{"formula": "monoclinic RbAgTl2BrCl3", "sg": "#6", "xc": "PET-OMAD-S (machine-learned potential)", "remark": "without LO-TO splitting", "highest optical phonon frequency at Γ [cm^-1]": 204}
{"formula": "ScAlN2", "sg": "R3m", "xc": "DFT-r2SCAN", "computed minimum direct energy gap [eV]": 3.560}
{"formula": "In3Zn", "sg": "Pm-3m", "xc": "DFT (LDA)", "remark": "doubtful", "density of electronic states g(E) within roughly 0.2 eV on either side of the Fermi level [states/eV per atom]": 0.386, "average band velocity magnitude at EF [10⁵ m/s]": 15.14}
{"formula": "elpasolite Cs2NaFeCl6", "xc": "revTPSS", "magnetic moment [μB per atom]": 0.50}
{"formula": "hexagonal Ti4AgC2Sb", "sg": "#187", "xc": "DFT-r2SCAN", "formation energy [eV atom⁻¹]": -0.67}
{"formula": "In2O3", "sg": "Pbcn", "case": "+3% biaxial strain in the (001) plane", "xc": "DFT-PBEsol", "min. optical phonon freq. at Γ (imag. as negative) [cm^-1]": 94.98}
{"formula": "HP1-SiS2", "sg": "P21/c", "case": "+2.4% uniaxial strain along [010]", "xc": "r²SCAN+D3(BJ)", "min. optical phonon freq. at Γ (imag. as negative) [cm^-1]": 83.41}
{"formula": "PtSSe", "sg": "P3m1", "case": "at 6 GPa", "xc": "HSE06+D3(BJ)", "density of electronic states g(E) within roughly 0.4 eV on either side of the Fermi level [states/eV per atom]": 0.135}
{"formula": "tetragonal MnNi2Ga", "sg": "#123", "xc": "DFT-HSE06", "remark": "doubtful: it relaxed to a cell whose proportions differ from the given one's by over 8%", "volume per atom [Å³/atom]": 12.5}
{"formula": "tetragonal LaSbAs2O8", "sg": "#82", "xc": "DFT-r2SCAN", "average electron effective mass [m₀]": 0.67}
{"formula": "orthorhombic ordered W0.5Mo0.5Ru", "sg": "#47", "xc": "optPBE-vdW", "volume per atom [Å³/atom]": 15.0}
{"formula": "tetragonal AgAlSiSe4", "sg": "#82", "xc": "PET-MAD-S 1.6+D3(BJ) (machine-learned potential)", "Hill shear modulus [GPa]": 21.12, "aggregate Young's modulus Y (VRH) [GPa]": 53.95, "C11 [GPa]": 57.48, "C12 [GPa]": 24.49, "C13 [GPa]": 35.25, "C33 [GPa]": 61.46}
{"formula": "In3Pb", "sg": "Pm-3m", "xc": "PET-OMat-S (machine-learned potential)", "remark": "without LO-TO splitting", "highest optical phonon frequency at Γ [cm^-1]": 87}
{"formula": "monoclinic Y3Bi5O4", "sg": "#5", "xc": "DFT-HSE06", "computed energy gap [eV]": 0.00}
{"formula": "orthorhombic MgSiN2", "case": "biaxially strained by +0.8% in the (001) plane", "experiment": "unstrained MgSiN2 (wurtzite-type superstructure, orthorhombic, Pna21): band gap = 5.6 eV (powder, X-ray absorption and emission spectroscopy)", "xc": "WC", "computed energy gap [eV]": 4.05}
{"formula": "trigonal CrTiSi2C4", "sg": "#156", "xc": "r²SCAN+SOC", "density of electronic states g(E) within roughly 0.2 eV on either side of the Fermi level [states/eV per atom]": 0.104, "maximum spin magnetic moment on a single atom [Bohr magnetons]": 2.144, "magnitude of the largest atomic orbital magnetic moment [Bohr magnetons]": 0.020}
{"formula": "CdI2-type HfSe2", "case": "+1.5% biaxial strain in (0001), no Poisson relaxation", "xc": "r²SCAN+rVV10", "strain energy per atom [meV/atom]": 5.057, "average in-plane stress (tensile positive) [GPa]": 2.160}
{"formula": "trigonal ordered ZnS0.5Te0.5", "sg": "#156", "case": "biaxially strained by -2.4% in the (11-20) plane", "xc": "DFT-HSE06", "remark": "without LO-TO splitting", "highest optical phonon frequency at Γ [cm^-1]": 341}
{"formula": "orthorhombic BaSrCdAs2", "sg": "#36", "case": "biaxially strained by -3% in the (001) plane", "xc": "DFT-r2SCAN", "remark": "without LO-TO splitting", "highest optical phonon frequency at Γ [cm^-1]": 192}
{"formula": "rhombohedral PtPbF6", "sg": "#148", "xc": "DFT-PBEsol", "remark": "without LO-TO splitting", "highest optical phonon frequency at Γ [cm^-1]": 580}
{"formula": "trigonal Hf3SSe2Te3", "sg": "#156", "case": "biaxially strained by -1.5% in the (0001) plane", "xc": "rVV10", "density of electronic states g(E) within roughly 0.2 eV on either side of the Fermi level [states/eV per atom]": 0.252, "average in-plane stress (tensile positive) [GPa]": -1.673}
{"formula": "rhombohedral ordered SnS1.5Se0.25Te0.25", "sg": "#160", "xc": "B1WC", "computed minimum direct energy gap [eV]": 1.065}
{"formula": "tetragonal VHfCN", "sg": "#119", "case": "cell parameters taken from TiHfCN", "xc": "r²SCAN+SOC", "density of electronic states g(E) within roughly 0.2 eV on either side of the Fermi level [states/eV per atom]": 0.444}
{"formula": "tetragonal BiSbO4", "sg": "#88", "xc": "DFT-r2SCAN", "computed minimum direct energy gap [eV]": 2.950}
{"formula": "orthorhombic Bi2GeO5", "sg": "#36", "case": "biaxially strained by -0.75% in the (100) plane", "experiment": "unstrained Bi2GeO5 (Cmc21): volume = 14.46 Å³/atom (diffraction)", "xc": "PET-OMAD-S (machine-learned potential)", "volume per atom [Å³/atom]": 14.3}
{"formula": "trigonal Al2GaP3Ge3S3", "sg": "#157", "xc": "BEEF-vdW", "volume per atom [Å³/atom]": 23.9}
{"formula": "triclinic ordered Ta0.5Nb0.5As0.5P1.5", "sg": "#1", "xc": "DFT-r2SCAN", "mean bond length at the P site for 6-fold coordination [Å]": 2.637}
{"formula": "trigonal Sn2GeSe3", "sg": "#156", "case": "biaxially strained by -0.8% in the (11-20) plane", "xc": "SOGGA11", "volume per atom [Å³/atom]": 23.8}
{"formula": "hexagonal NaAgS", "sg": "#194", "xc": "DFT-HSE06", "volume per atom [Å³/atom]": 20.7}
{"formula": "tetragonal LaCdGa2Al", "sg": "#119", "xc": "BEEF-vdW", "volume per atom [Å³/atom]": 22.1}
{"formula": "tetragonal LaAuGa6", "sg": "#123", "case": "+2% biaxial strain in (100), no Poisson relaxation", "xc": "DFT-HSE06", "remark": "without LO-TO splitting", "highest optical phonon frequency at Γ [cm^-1]": 238}
{"formula": "Sr2MnSnO6", "sg": "I4/m", "xc": "DFT-r2SCAN", "density ρ [g/cm^3]": 6.118, "mean nearest-neighbor separation [Å]": 2.057, "lattice parameter along the a axis [Å]": 5.519, "c lattice constant [Å]": 7.928, "average of the 6 shortest interatomic distances from the Mn site [Å]": 1.907}